DFT results

In experiments on Ag1 Cs1 F3 (I4/mcm), the volume is 17.94 Å³/atom (diffraction). Ag1 Cs1 F3 (space group #140) was studied in r2SCAN meta-GGA, where its atomic volume equals 17.9 Å³ per atom.

CsK(SCN)2 (space group P1) was studied in r2SCAN meta-GGA, where its net spin moment equals 0.00 μB per atom.